Formula & Space group & Case & Method & Remark & Result & experimental value \\
\hline
rhombohedral V$_2$ZnO$_4$ & R3m & neutral Zn-site vacancy (v$_\text{Zn}$) (4-fold site), 28-atom cell & HSE06 & - & computed widest gap in the density of states around E$_F$ 0.513 eV; computed E$_{gap}$ (HOMO-LUMO) 0.513 eV; total spin moment per cell 14 Bohr magnetons; max. atomic spin moment m$_s$ 1.644 Bohr magnetons & - \\
normal spinel Al$_2$MgO$_4$ & - & In dopant on a Mg site (In$_\text{Mg}$), 1 in 8 & PBEsol & - & computed widest gap in the density of states around E$_F$ 4.083 eV; computed E$_{gap}$ (HOMO-LUMO) 0.000 eV & - \\
CdSn2ZnO4 & Pm & P substituting for O (next to 1 Cd and 3 Sn), 1 in 16 & HSE06+D3(BJ) & - & computed widest gap in the density of states around E$_F$ 1.018 eV; computed E$_{gap}$ (HOMO-LUMO) 0.000 eV & - \\
SiN2 & Pa-3 & - & DSH & - & computed widest gap in the density of states around E$_F$ 7.338 eV; computed E$_{gap}$ (HOMO-LUMO) 7.338 eV & - \\
trigonal ZnCdMgSe$_3$ & P3m1 & In dopant on a Zn site (In$_\text{Zn}$) (site 2 of 2), 1 in 6 & HSE06 & - & computed widest gap in the density of states around E$_F$ 1.385 eV; computed E$_{gap}$ (HOMO-LUMO) 0.000 eV & - \\
tetragonal Li$_4$OBr$_2$ & I4/mmm & - & HSE06 & - & computed widest gap in the density of states around E$_F$ 6.044 eV; computed E$_{gap}$ (HOMO-LUMO) 6.044 eV & - \\
rhombohedral Bi$_2$AuRb$_2$Cs$_3$ & R$\bar{3}$m & neutral Cs-site vacancy (V$_\text{Cs}$) (next to 6 Bi, 2 Cs and 6 Rb), 32-atom cell & WC & doubtful: the moment doesn't fit the electron count, so bands are partly filled on this k-mesh & computed widest gap in the density of states around E$_F$ 0.381 eV; computed E$_{gap}$ (HOMO-LUMO) 0.000 eV & - \\
monoclinic In$_7$TiAs$_5$Sb$_3$ & Cm & close pair & HSE06 & - & computed widest gap in the density of states around E$_F$ 0.236 eV; computed E$_{gap}$ (HOMO-LUMO) 0.236 eV; total spin moment per cell 2 Bohr magnetons; max. atomic spin moment m$_s$ 0.945 Bohr magnetons & - \\
orthorhombic Li$_2$CsH$_6$N$_3$ & Cmcm & - & rSCAN & - & computed widest gap in the density of states around E$_F$ 2.733 eV; computed E$_{gap}$ (HOMO-LUMO) 2.733 eV & - \\
wolframite-type WZnO$_4$ & - & Cd dopant on a Zn site (Cd$_\text{Zn}$), 1 in 4 & DD-RSH-CAM & - & computed widest gap in the density of states around E$_F$ 5.591 eV; computed E$_{gap}$ (HOMO-LUMO) 5.591 eV & - \\
Rb4AuI2Cl & P2/m & F substituting for Cl, 1 in 4 & r²SCAN & - & computed widest gap in the density of states around E$_F$ 3.708 eV; computed E$_{gap}$ (HOMO-LUMO) 3.708 eV & - \\
orthorhombic Al$_6$GaP$_4$As$_3$ & Imm2 & neutral As-on-Al antisite (As$_\text{Al}$) (next to 1 As and 3 P), 28-atom cell & GW (G0W0@r2SCAN) & - & computed widest gap in the density of states around E$_F$ 0.555 eV; computed E$_{gap}$ (HOMO-LUMO) 0.555 eV & - \\
monoclinic Cd$_6$SSe$_4$Te & Cm & neutral Te-on-Se antisite (Te$_\text{Se}$) (site 1 of 4), 36-atom cell & PBEsol & - & computed widest gap in the density of states around E$_F$ 0.352 eV; computed E$_{gap}$ (HOMO-LUMO) 0.352 eV & - \\
rhombohedral GaLaO$_3$ & R$\bar{3}$c & - & MS1 & - & computed widest gap in the density of states around E$_F$ 3.969 eV; computed E$_{gap}$ (HOMO-LUMO) 3.969 eV & GaLaO3 (orthorhombic perovskite, Pnma): band gap = 4.4 eV \\
ScTaO4 & Pmn21 & F substituting for O (site 2 of 4), 1 in 16 & LDA & - & computed widest gap in the density of states around E$_F$ 3.927 eV; computed E$_{gap}$ (HOMO-LUMO) 0.000 eV & - \\
Pb6S2Se3Te & P-3m1 & Sb substituting for Pb (site 1 of 3), 1 in 24 & HSE06 & doubtful: the cells may differ in a second way, such as a distortion that only some of them made, so their differences needn't come from the stated change & computed widest gap in the density of states around E$_F$ 0.860 eV & - \\
Cd3ZnS3Te & P3m1 & - & HSEsol & - & computed widest gap in the density of states around E$_F$ 0.497 eV; computed E$_{gap}$ (HOMO-LUMO) 0.497 eV & - \\
Cs3Li3As2 & R-3m & - & r²SCAN & - & computed widest gap in the density of states around E$_F$ 1.641 eV; computed E$_{gap}$ (HOMO-LUMO) 1.641 eV & - \\
cubic Sn$_{12}$SrNa$_{10}$ & I$\bar{4}$3m & neutral Na-on-Sn antisite (Na$_\text{Sn}$), 46-atom cell & DD-PBE0 & doubtful & computed widest gap in the density of states around E$_F$ 0.404 eV; computed E$_{gap}$ (HOMO-LUMO) 0.404 eV & - \\
orthorhombic ordered Mg$_{0.5}$Zn$_{0.5}$O & Pmc2$_1$ & neutral Mg-site vacancy (V$_\text{Mg}$) (site 1 of 2), 32-atom cell & HSE06 & - & computed widest gap in the density of states around E$_F$ 1.877 eV; computed E$_{gap}$ (HOMO-LUMO) 0.306 eV; total spin moment per cell 2 Bohr magnetons; max. atomic spin moment m$_s$ 0.512 Bohr magnetons & Mg0.5Zn0.5O (alloy, P63mc): band gap = 4.5 eV (film) \\
scheelite-type SrMoO4 & I41/a & - & r²SCAN & - & computed widest gap in the density of states around E$_F$ 4.125 eV; computed E$_{gap}$ (HOMO-LUMO) 4.125 eV & - \\
InGa7N8 & Pm & O substituting for N (site 7 of 8), 1 in 16 & HSE06 & - & computed widest gap in the density of states around E$_F$ 1.870 eV; computed E$_{gap}$ (HOMO-LUMO) 0.000 eV & - \\
monoclinic ScLuLa$_4$O$_9$ & Cm & Se dopant on an O site (Se$_\text{O}$) (site 7 of 9), 1 in 18 & HSE06 & - & computed widest gap in the density of states around E$_F$ 4.135 eV; computed E$_{gap}$ (HOMO-LUMO) 4.135 eV & - \\
orthorhombic SnIn$_2$TeO$_8$ & Cmmm & Al dopant on a Sn site (Al$_\text{Sn}$), 1 in 4 & HSE06 & - & computed widest gap in the density of states around E$_F$ 1.794 eV; computed E$_{gap}$ (HOMO-LUMO) 0.506 eV; total spin moment per cell 1 Bohr magnetons; max. atomic spin moment m$_s$ 0.296 Bohr magnetons & - \\